PBE0@PBE gives 1T-hafnium diselenide (space group P3̄m1, #164) a computed direct gap E_g,dir of 2.952 eV. Measurements on it find a smallest direct gap of 2.02 eV (1T, reflectivity).

LDA gives orthorhombic Al₂As₅In₆PSb₂ (space group Imm2, #44) an E_mix (ref. In₃AlP₃Sb and In₃AlAs₃Sb, both Amm2) of 1.468 meV per atom.

r2SCAN gives a (001)-oriented surface of tetragonal CuO₄Sr₂ (space group I4/mmm, #139) (6.1 Å film) a N(E) within ~0.2 eV of E_F of 0.448 states/eV per atom.

LDA predicts that a sheet of HfSTe (space group P3m1) (3 layers) (remark: doubtful) has a vacuum work function of 5.11 eV.

LAK gives trigonal Ga₂In₆S₃Se₅ (space group P3m1, #156) a computed width of the largest electronic gap close to E_F of 1.210 eV and a computed electronic gap between occupied and empty levels of 1.210 eV.

PBE gives SnGeW2O10 (space group Pm) a formation energy from the elements of -1.73 eV atom⁻¹.

vdW-DF2 predicts that a (001)-oriented surface of rutile vanadium dioxide (space group P4₂/mnm, #136) (7.1 Å film) has a N(E) within ~0.2 eV of E_F of 0.425 states/eV per atom, a spin polarisation near the Fermi level of 98.59 % and a largest on-site spin moment of 0.977 μB.

HSE06 gives a (112̄0)-oriented surface of rhombohedral CdMnS₂ (space group R3m, #160) (8.2 Å film) (remark: not the ground state) a largest on-site spin moment of 4.481 μB.

PBEsol gives KNaTaNbO6 (space group Pmmm) a density of 5.744 g/cc, an average nearest-neighbor distance of 2.146 Å, a unit-cell parameter a of 3.966 Å, a unit cell dimension b of 5.610 Å, a c-axis length of 5.612 Å and a mean bond length at the K site for 12-fold coordination of 2.813 Å.

PBE predicts that Sn substituting for In in CuPt-ordered InGaSb2 (space group R3m) (1 in 7) (remark: doubtful) has a substitution energy of 0.25 eV.

PBEsol gives the (100) surface of Ru2CoAl3 (space group Cmmm) (4.1 Å film) a surface energy σ of 2.60 J/m2.

PBE predicts that tetragonal Br₂CsO₂Rb₅ (space group I4/mmm, #139) has a directional harmonic mean hole mass ⟨1/m_h*⟩⁻¹ of 0.866 m₀.

PBE predicts that the (110) surface of HfZrCN (space group P4/mmm) (4.6 Å film) has a vacuum work function of 2.31 eV.

PBEsol gives the (110) surface of diamond cubic Si (space group Fd-3m) (5.8 Å film, hydrogen-capped) a surface formation energy with respect to the bulk and H₂ molecules of 0.179 J/m2.

rev-vdW-DF2 predicts that neutral S on the Sb site (SSb) in costibite cobalt antimony sulfide (24-atom cell) has a N(E) within ~0.4 eV of E_F of 0.334 states/eV per atom.

PBEsol predicts that In-site Cd (CdIn) in CuAl2-type AgIn₂ (25% Cd) has a N(E) within ~0.4 eV of E_F of 0.384 states/eV per atom.